First-principles data

compound	symmetry	system	theory	cell volume per atom [Å³/atom]	lab value
trigonal Nb₄BPTe₂	P3̄m1	(0001)-plane biaxial strain: +0.75%	PET-OMat-S (machine-learned potential)	18.5	-
LaLuCO	R3m	+3% uniaxial strain along [0001]	DFT (PBEsol)	16.3	-
monoclinic Ga₃SbSe₃Te₃	Cm	-	DFT (PBEsol)	27.7	-
monoclinic Cd₃SeTe₂	Cm	+1% [001] uniaxial strain	bond-order (force field)	31.8	-
NaAgCl2	P3m1	-	MACE-MPA-0 (machine-learned potential)	29.2	-
cubic GaN	-	(001)-plane biaxial strain: +2.4%	CHGNet 0.3.0 (machine-learned potential)	11.8	unstrained GaN (P63mc): volume 11.52 Å³/atom (diffraction)
V2S5	P2/m	at 3 GPa	DFT (PBEsol)	19.9	-
GeSi5	P-3m1	-	MACE-MPA-0 (machine-learned potential)	21.0	-
trigonal InGaP₂	P3m1	-2% [11̄00] uniaxial strain	DFT (PBE)	23.4	-
trigonal GaAl₂P₂Sb	P3m1	-	DFT (r2SCAN)	23.2	-
orthorhombic VOCl	Pmmn	(001)-plane biaxial strain: -2.4%	r²SCAN+D3(BJ)	15.9	unstrained VOCl (Pmmn): volume 16.44 Å³/atom (diffraction)
InN	P-6m2	-	GFN1-xTB (tight binding)	15.3	InN (P63mc): volume 15.39 Å³/atom (diffraction)
ReMoO6	P4/mmm	-1% biaxial strain in the (001) plane	DFT (PBE)	13.5	-
tetragonal CdSnSSe	P4/mmm	-	DFT (PBE)	24.2	-
Ti3AlN	Pm-3m	-3% uniaxial strain along [110]	RPBE	14.3	-
orthorhombic HfTaNbZrO₈	Cmm2	+2% [100] uniaxial strain	PET-OMat-S (machine-learned potential)	12.8	-
tetragonal Sn₃CGe₂	I4̄m2	-	DFT (LDA)	23.7	-
NiBi2O4	P42/mbc	-	PBE+U	16.5	-
rhombohedral In₂B₃N₃As₂	R3m	under 1.5 GPa pressure	r²SCAN+rVV10	12.7	-
rhombohedral TiSiC₂	R3m	-	rev-vdW-DF2	11.8	-
rhombohedral PbAl₂ZrO₆	R32	-	DFT (LDA)	10.1	-
wurtzite CdS	-	-	MS2	25.3	volume 25.12 Å³/atom (diffraction)
CoPt2NiSi2	R-3m	-	DFT (LDA)	14.0	-
trigonal CoCuAl	P3m1	-	SevenNet-0 (machine-learned potential)	12.3	-